First-principles data

ordered InGeTe0.75S0.25 (space group Pm) | r²SCAN+D3(BJ) | avg. NN distance at the In site (4 neighbors): 2.713 Å
W6InSn intermetallic (space group Pm-3) | SevenNet-l3i5 (machine-learned potential) (remark: without LO-TO splitting) | highest optical phonon frequency at Γ: 220 cm^-1
LaKF4 (lanthanum potassium fluoride) (space group P4/mmm) | r²SCAN (remark: doubtful) | m_e*: 4.39 m0
Ti5Ta (space group P-62m) | HSE06 (remark: doubtful: it includes the strain energy of another functional's geometry) | formation energy per atom: 0.06 eV atom⁻¹
Fe6GaSn (space group P-6m2), on the lattice of Fe6GaGe | PBEsol+DMFT | largest persistent d-electron local moment in the paramagnet: 1.561 μ_B | largest instantaneous d-shell moment m_inst: 2.214 μ_B | quasiparticle mass enhancement 1/Z: 4.034
As2Ga2InP (space group P3m1), +1.5% (0001) biaxial strain | PET-OMAD-S (machine-learned potential) | strain energy: 4.413 meV per atom | ⟨σ_∥⟩ (tension positive): 1.949 GPa
ordered Ir2Te1.25S1.75 (space group P1), +2.4% (001) biaxial strain | r²SCAN | median photon energy of the optical transitions: 2.102 eV | strain energy: 19.97 meV per atom | ⟨σ_∥⟩ (tension positive): 6.801 GPa
CHf2Mn2Si2 (space group I4/mmm), collinear AFM, moments changing sign from one (001) plane to the next | GGA-PBEsol | theoretical E_g: 0.00 eV
Si2H4O2SSe (space group Pc), at 2 GPa | DD-RSH-CAM | theoretical E_g: 5.47 eV
MnAg5 intermetallic (space group Cmmm) | HSE06 | formation energy per atom: -0.02 eV atom⁻¹
ordered PtS0.25Se1.5Te0.25 (space group P3m1) | r²SCAN+SOC (remark: doubtful: it includes the strain energy of another functional's geometry) | formation energy per atom: -0.41 eV atom⁻¹
ordered Cs2KSb0.5P0.5 (space group P-6m2), under uniaxial strain of +2% in the [0001] direction | GGA-PBEsol (remark: doubtful: the gap is so narrow that the bands may be inverted) | m_e*: 0.16 m0
chalcopyrite CuGaTe2, under uniaxial strain of +1.5% in the [100] direction | optB88-vdW | direction-averaged hole mass m_h (harmonic mean): 0.095 m0; vs experiment: CuGaTe2 (I-42d): hole mass 0.65 m_e (powder, doped, 300 K, density-of-states mass from measured Seebeck and Hall data)
ordered Mg0.25Cd0.75Te0.25Se0.75 (space group R3m) | GGA-PBEsol | formation energy per atom: -0.65 eV atom⁻¹
chalcopyrite CuAlSe2 (space group I-42d), -1% uniaxial strain along [001] | vdW-DF3-opt2 | theoretical E_g: 0.93 eV; vs experiment: unstrained CuAlSe2 (chalcopyrite, I-42d): band gap 2.65 eV (110 K, direct)
BaGe3Te4 (space group Pm), +0.75% (100) biaxial strain | r²SCAN | direction-averaged hole mass m_h (harmonic mean): 0.394 m0 | strain energy: 0.434 meV per atom | ⟨σ_∥⟩ (tension positive): 0.290 GPa
CdCuAs (cadmium copper arsenide) (space group I4_1md) | HSE06 (remark: doubtful: it includes the strain energy of another functional's geometry) | formation energy per atom: 0.07 eV atom⁻¹
Ba2InGaO5 (barium indium gallium oxide) (space group Cm) | HSE06 | theoretical E_g: 3.50 eV
Cd3Hg2Zn3S8 (space group P3m1) | GLLB-SC | direction-averaged hole mass m_h (harmonic mean): 0.438 m0
Mo3VS8 (molybdenum vanadium sulfide) (space group P-6m2), under an applied pressure of 1.5 GPa | r²SCAN+rVV10 | DOS near E_F (about ±0.4 eV): 0.102 states/eV per atom | degree of spin polarisation around E_F: -49.71 % | maximum atom-resolved spin moment: 0.960 μ_B
gamma-nitrogen (N), under an applied pressure of 4 GPa | DD-PBE0 | theoretical E_g: 11.78 eV; vs experiment: N2 (Pa-3): optical gap 8.5 eV (film, 6 K, VUV absorption)
zinc-blende GaSb (space group F-43m) | LDA | empirical Vickers hardness estimate: 4.936 GPa | longitudinal sound velocity v_l (polycrystalline): 4.155 km s⁻¹ | transverse elastic wave velocity in the polycrystal: 2.384 km s⁻¹ | Debye temperature (elastic): 260.8 K; vs experiment: microindentation hardness 4.48 GPa, longitudinal speed of sound 4.26 km/s (298 K), transverse speed of sound 2.52 km/s, Debye temperature 266 K
La6GaPb2 intermetallic (space group Amm2) | HSE06 | average volume per atom: 32.9 Å³/atom
AuCu (space group Pm-3m), -1.2% biaxial strain in the (001) plane | SG4 | DOS near E_F (about ±0.2 eV): 0.304 states/eV per atom | average Fermi velocity: 10.75 10⁵ m/s | ⟨σ_∥⟩ (tension positive): 0.963 GPa
ordered Hf0.8Zr0.2S1.2Se0.8 (space group P3m1), under an applied pressure of 2 GPa | HLE16 | m_e*: 0.72 m0
As2In4NP (space group P3m1), under an applied pressure of 2 GPa | GGA-PBEsol | average volume per atom: 23.4 Å³/atom
Sc2CoSnGe (scandium cobalt tin germanide) (space group C2/m) | r²SCAN | density: 6.108 g/cc | average nearest-neighbor distance: 2.551 Å | lattice constant a: 10.01 Å | unit-cell edge length b: 4.092 Å | c-axis length: 9.936 Å | ∠(a, c) of the conventional cell: 114.7 °
ordered In0.4Sc0.6N (space group R3m) | MACE-MPA-0 (machine-learned potential) | average volume per atom: 15.3 Å³/atom
Ca8Pt (space group Fm-3m), on the lattice of Ca8Co | r²SCAN (remark: doubtful) | DOS near E_F (about ±0.2 eV): 0.840 states/eV per atom
Y3O4At (space group P4/mmm) | PET-MAD-S 1.6 (machine-learned potential) | elastic tensor component C44: 19.01 GPa | Poisson's ratio from the Hill-averaged bulk and shear moduli: 0.250 | longitudinal sound velocity v_l (polycrystalline): 4.531 km s⁻¹ | transverse elastic wave velocity in the polycrystal: 2.616 km s⁻¹ | Debye temperature (elastic): 327.8 K
BiInS3Sb2Te3 (space group Cm), Cm ordered phase, 100% dissimilar pairs | HSE06+D3(BJ) | median photon energy of the optical transitions: 2.764 eV
NbCu2CoAl2 intermetallic (space group Pmma), under uniaxial strain of -1% in the [010] direction | GGA-PBEsol | average volume per atom: 12.9 Å³/atom